1. CsKAs2P (Fmmm), Pb substituting for As, 1 in 12: r2SCAN length of lattice vector a 8.680 angstrom, b 9.957 angstrom, cell parameter along the c axis 16.53 angstrom, ⟨d⟩ from the doped site to its 2 NNs 2.651 angstrom, volume change per atom 1.824 %
2. C14 Laves phase Mg2Eu: PBEsol V/N 27.9 Å³/atom [measured: volume 30.40 Å³/atom (diffraction)]
3. MgHgSeTe (Pmm2), neutral mercury vacancy, 32-atom cell: HSE06 (remark: doubtful: the run may have ended in a false, metastable or unconverged electronic or spin state) calculated largest spacing between adjacent energy levels near the Fermi level 1.196 eV, calculated highest occupied to lowest unoccupied eigenvalue gap 0.000 eV
4. MgGeP2 (I-42d), magnesium-site rhodium, 1 in 8: LDA (remark: doubtful: it includes the strain energy of another functional's geometry) substitutional energy 1.09 eV
5. ZrFe4Si2 (P42/mnm), (100) surface, 10.3 Å film: HSE06 calculated band-gap energy 0.00 eV
6. AgAuIn4 (I422): HSE03 energy of mixing ΔE_mix (reference states: AgIn2 and AuIn2, both in space group I4/mcm) -5.573 meV per atom
7. TiNi4 (I4/m): r2SCAN+rVV10 calculated band-gap energy 0.00 eV
8. Ba2Ga3Si (P-6m2): HSE06 calculated band-gap energy 0.00 eV
9. cubic antiperovskite Ca3GeO (Pm-3m): HSE06 calculated largest spacing between adjacent energy levels near the Fermi level 0.518 eV, calculated highest occupied to lowest unoccupied eigenvalue gap 0.518 eV [measured: Ca3GeO (Imma): band gap 0.8 eV (powder, diffuse reflectance)]
10. Y5SbBi4 (Immm), (1 0 0) slab, 4.4 Å film: PBEsol calculated smallest direct gap 0.421 eV
11. Pt2S3Se (Cm), ultrathin sheet, 1 layer: HSE06+D3 calculated band-gap energy 2.44 eV
12. SrAg2SnS3Se (P1), tin-site vanadium, 1 in 4: PBEsol substitutional energy -0.59 eV